Simulation summary

Calculations on SrSnN2 in I-42d (on the lattice of CaSnN2) with SOGGA (remark: without LO-TO splitting) yield a highest Γ-point phonon frequency of 733 cm⁻¹.
With DFT (PBEsol), we obtain for PbCs2Cl2At2 in I4/mmm, #139 (uniaxially strained by +2% along [110], zero transverse strain) (remark: without LO-TO splitting) a highest Γ-point phonon frequency of 116 cm⁻¹.
With PET-MAD-S 1.6 (machine-learned potential), we obtain for InGa2Al2As5 in I-4m2 (remark: without LO-TO splitting) a highest Γ-point phonon frequency of 382 cm⁻¹.
Calculations on ordered Ta0.8Nb0.2N in P-6m2, #187 with DFT (PBEsol) (remark: without LO-TO splitting) yield a highest Γ-point phonon frequency of 628 cm⁻¹.
Calculations on BiSnIn2Pd in P3m1, #156 (lattice fixed to that of CuIn2SnBi) with hybrid DFT (HSE06) (remark: doubtful: a control may not isolate what it is meant to, or may not be quite as described; without LO-TO splitting) yield a highest Γ-point phonon frequency of 163 cm⁻¹.
With hybrid DFT (HSE06), we obtain for IrRuBaAs2 in I-4m2, #119 (remark: without LO-TO splitting) a highest Γ-point phonon frequency of 268 cm⁻¹.
With DFT (r2SCAN), we obtain for SrCa3Te2S2 in Cmmm (-0.75% biaxial strain in the (001) plane) (remark: without LO-TO splitting) a highest Γ-point phonon frequency of 267 cm⁻¹.
With vdW-DF-cx, we obtain for Ag7Si in Fm-3m, #225 (remark: without LO-TO splitting) a highest Γ-point phonon frequency of 203 cm⁻¹.
Calculations on Mo3Ta in Immm, #71 (strained +1.5% in shear between [010] and [001]) with EAM (force field) (remark: without LO-TO splitting) yield a highest Γ-point phonon frequency of 260 cm⁻¹.
Calculations on InB3P3As in P3m1, #156 with DFT (PBEsol) (remark: without LO-TO splitting) yield a highest Γ-point phonon frequency of 767 cm⁻¹.
With DFT (PBEsol), we obtain for Cd2CaSb2 in P-3m1, #164 (under 6 GPa pressure) (remark: without LO-TO splitting) a highest Γ-point phonon frequency of 193 cm⁻¹.
Measurements on K2WO4 (C2/m) find a highest zone-centre phonon of 927 cm⁻¹ (powder, Raman spectroscopy). Calculations on K2WO4 (potassium tungstate) in I-42m, #121 with HSE12 (remark: without LO-TO splitting) yield a highest Γ-point phonon frequency of 971 cm⁻¹.
Measurements on YTaO4 (C2/c) find a highest zone-centre phonon of 825 cm⁻¹ (powder, Raman at room temperature). With MACE-MPA-0+D3(BJ) (machine-learned potential), we obtain for YTaO4 (yttrium tantalate) in Cmc2_1, #36 (remark: without LO-TO splitting) a highest Γ-point phonon frequency of 880 cm⁻¹.
With DFT (PBEsol), we obtain for V2HfO4 in Imma, #74 (remark: without LO-TO splitting) a highest Γ-point phonon frequency of 671 cm⁻¹.
As measured, unstrained CdO (rocksalt, Fm-3m) has a highest zone-centre phonon of 262 cm⁻¹ (infrared measurements). With HISS, we obtain for CdO in Fm-3m (+1.2% biaxial strain in the (001) plane) (remark: without LO-TO splitting) a highest Γ-point phonon frequency of 296 cm⁻¹.
Calculations on Ru2TaMg in Fm-3m, #225 with CHGNet 0.3.0 (machine-learned potential) (remark: without LO-TO splitting) yield a highest Γ-point phonon frequency of 212 cm⁻¹.